Formula & Symmetry & Case & Method & Remark & Result & experiment \\
\hline
InGaSeTe & R3m & sheet, 1 layer & r²SCAN & - & harmonic average of the effective mass of holes over crystal directions 2.999 m0 & - \\
Fe (001) surface & Im-3m, No. 229 & 13.8-Å-thick slab & LDA & - & average nearest-neighbor distance 2.357 Å; vertical distance between the film's topmost and bottommost nuclei 12.23 Å; separation of the closest pair of atoms 2.340 Å & - \\
galena (PbS) & Fm-3m & - & rSCAN & - & bulk modulus 60 GPa & bulk modulus = 62.2 GPa (300 K) \\
Fe2Te3Se & Pm, No. 6 & - & HSEsol & - & calculated band gap Eg 1.07 eV & - \\
AgCrS2 (11-20) surface & R3m, No. 160 & 5.3-Å-thick slab & GGA-PBE & - & magnetization M 0.75 μB/atom & - \\
L10 CoNi (110) surface & - & 5.1-Å-thick slab & GGA-PBEsol & - & electronic density of states near the Fermi level (within about 0.2 eV) 1.591 states/eV per atom; maximum site-projected spin moment 1.917 Bohr magnetons & - \\
KCu3O2 & R-3m, No. 166 & neutral Cu vacancy, 24-atom host supercell & GGA-PBEsol & doubtful: the moment doesn't fit the electron count, so bands are partly filled on this k-mesh & total magnetic moment per cell 0.755 Bohr magnetons; maximum site-projected spin moment 0.078 Bohr magnetons & - \\
MoSi & P213 & Bi substituting for Si, 25% Bi & LDA & - & electronic density of states near the Fermi level (within about 0.4 eV) 0.594 states/eV per atom & - \\
bromargyrite (AgBr) & - & - & HSE06@PBE & - & calculated band gap Eg 1.95 eV & band gap = 2.71 eV (single crystal, indirect, cryogenic temperature) \\
YbTe (001) surface & Fm-3m, No. 225 & 12.5-Å-thick slab & r2SCAN+D4 & 4f levels left out & electron affinity 3.04 eV & - \\
In2GaAl2Sb5 & Imm2, No. 44 & - & r²SCAN & - & unit-cell parameter a 4.469 Å; b lattice parameter 22.38 Å; length of lattice vector c 6.305 Å & - \\
zinc blende HgSe (110) surface & F-43m, No. 216 & 13.1-Å-thick slab & optB88-vdW & - & ionization potential 5.51 eV & HgSe (F-43m): ionisation energy = 5.8 eV (photoelectric threshold) \\
γ-GaSe & R3m & sheet, 3 layers & LDA & doubtful & electron affinity 4.49 eV & GaSe (phase not stated): electron affinity = 3.35 eV \\
ZrHf2Ta2N5 & Imm2, No. 44 & - & GGA-PBE & - & volumetric mass density 12.82 g/cm³; average nearest-neighbor distance 2.232 Å; unit-cell parameter a 3.184 Å; b lattice parameter 4.501 Å; length of lattice vector c 15.91 Å; avg. distance from Ta to its 6 NNs 2.233 Å & - \\
In4Ga2PAs5 & Cm, No. 8 & - & GGA-PBEsol & - & mean atomic volume 25.8 Å³ per atom & - \\
In3GaSe4 & - & sheet & GGA-PBEsol & doubtful & harmonic average of the effective mass of holes over crystal directions 8.570 m0 & - \\
LaYTa2O8 & C2, No. 5 & neutral Y antisite on the Ta site (site 2 of 2), 24-atom host supercell & LDA & - & average nearest-neighbor outward relaxation at the defect site 0.261 Å; maximum atomic displacement in the host lattice 0.360 Å & - \\
CoCu & R-3m, No. 166 & - & MEAM (force field) & without LO-TO splitting & maximum zone-center phonon frequency (no LO-TO splitting) 231 cm⁻¹ & - \\
WSTe & P-6m2 & neutral Te vacancy, 24-atom cell, from the pure elements & LDA & doubtful: it includes the strain energy of another functional's geometry & energy of formation 1.97 eV & - \\
monoclinic CoGe (100) surface & - & 5.7-Å-thick slab & LDA & - & calculated band gap Eg 0.00 eV & bulk CoGe (P213): band gap = 0 eV (metallic, no gap) \\
Al5P3As2 & Imm2, No. 44 & - & GGA-PBE & - & mean atomic volume 21.9 Å³ per atom & - \\
ScAlN2 & R-3m, No. 166 & - & GGA-PBE & - & calculated largest gap near EF 0.521 eV; calculated gap between the highest occupied and lowest unoccupied levels 0.521 eV & - \\
HfZr2N3 & P2/m, No. 10 & neutral Hf vacancy, 24-atom supercell, referenced to the pure elements & PET-OMat-S (machine-learned potential) & - & energy of formation 2.57 eV & - \\
K4Na4O2ICl3 & Amm2, No. 38 & - & MACE-MPA-0 (machine-learned potential) & - & mean atomic volume 28.3 Å³ per atom & - \\